First-principles data

* WTc2C3 [P-62m, No. 189]: r²SCAN formation energy per atom -0.03 eV per atom
* CaNpO4 [R-3m]: GGA-PBE calculated density 7.36 g cm⁻³, energy above the convex hull of competing phases -8 meV/atom, energy of cohesion 6.19 eV per atom, Fermi-level density of states 0.88 per eV per atom
* V3O4 [I4_1/amd, No. 141]: a study of an altermagnet's splitting in HSE06 (with r2SCAN+U's k-mesh correction) HSE06 mean altermagnetic band splitting 0.083 eV
* Nb3Co2Si3 [Cmcm]: GGA-PBE formation energy per atom -0.70 eV per atom
* ytterbium vanadate (YbVO4) [Cmcm, No. 63]: r²SCAN calculated band-gap energy 0.85 eV; vs expt.: YbVO4 (I41/amd): band gap = 3.79 eV (optical absorption)
* SrMnSbAs [Pnma, No. 62]: r²SCAN formation energy per atom -0.89 eV per atom
* PaNi2B2C [I4/mmm, No. 139], compare: mixture: DFT-LDA LDA equilibrium volume 10.41 Å³ per atom, formation energy in the local density approximation -0.544 eV per atom
* Li3PO2F4 [Ama2]: an optimally tuned hybrid (PBE-based) calculated direct–fundamental bandgap difference (optimally tuned hybrid functional) 0.08 eV, short-range HFX fraction αSR (tuned) 41.6 %, second central moment of the Wannier function used in the tuning procedure 1.19 Å²
* cesium trichlorochromate(II) (CsCrCl3) [Pm-3m, No. 221]: GGA-PBE volume 26.2 Å³ per atom; vs expt.: CsCrCl3 (P63mc): volume = 28.38 Å³/atom (diffraction)
* Ni9Sn [Cmmm, No. 65], u: 7.8, double counting: fixed, kelvin: 600: PBEsol+DMFT at 600 K with U = 7.8 eV and a fixed double counting, paramagnetic Eg (DMFT, paramagnetic) 0.0 eV, DMFT mass enhancement 2.0, DMFT electronic specific heat coefficient per formula unit 113.4 mJ/(mol K²), maximum persistent local moment μ_loc (one Cartesian component, paramagnetic DMFT) 0.3 μ_B, largest unscreened (instantaneous) local moment along one axis within DMFT 1.04 μ_B
* Li2NiZrO4 [P4/mmm, No. 123]: GGA-PBE maximum atomic magnetic moment μ_max 1.27 μ_B, saturation magnetisation μ_0M_s 0.00 T, E(lowest non-FM order) − E(FM) -231 meV per magnetic atom
* NaCuSe [P6_3mc, No. 186]: r²SCAN volume 22.6 Å³ per atom; vs expt.: NaCuSe (P4/nmm): volume = 19.11 Å³/atom (diffraction)
* hydrogen fluoride (HF) [Cmcm, No. 63]: diffusion Monte Carlo on cohesion (with LDA's fixed nodes, against r2SCAN+rVV10) DMC correction to the cohesive energy 0.01 eV per atom
* NaZnGe [P6_3/mmc, No. 194]: GGA-PBE magnetic moment 0.00 μB/atom
* Cs3Bi3O8 [P-3m1]: r2SCAN+D3 volume 21.2 Å³ per atom
* TbGa2 [P6/mmm, No. 191]: GGA-PBE calculated density 7.78 g cm⁻³, energy above the convex hull of competing phases -34 meV/atom, Fermi-level density of states 0.41 per eV per atom
* K4CuO4 [P-42_1c, No. 114]: r²SCAN formation energy per atom -1.09 eV per atom
* Ba2ZnP2 [Ibam]: GW (G0W0 from r2SCAN) calculated band-gap energy 1.42 eV
* GdPS [Pnma]: GGA-PBE calculated density 6.03 g cm⁻³, energy above the convex hull of competing phases 17 meV/atom, energy of cohesion 4.99 eV per atom, Fermi-level density of states 0.00 per eV per atom
* NiTeS [P2_1, No. 4]: r2SCAN+rVV10 magnetic moment 0.00 μB/atom
* KPdF3 [Pm-3m, No. 221]: HSE maximum atomic magnetic moment μ_max 1.37 μ_B, saturation magnetisation μ_0M_s 0.00 T
* Hf5CrTe2 [I4/mcm, No. 140]: r2SCAN+rVV10 formation energy per atom -0.37 eV per atom
* chromium oxide hydroxide (CrO(OH)) [Pmn2_1, No. 31]: r2SCAN+U shear modulus of elasticity 115 GPa, modulus of elasticity in tension 286 GPa
* DyPt2Al [P6_3/mmc, No. 194]: r²SCAN (remark: the crystal is unstable) energy released on O2 uptake 11.29 eV per molecule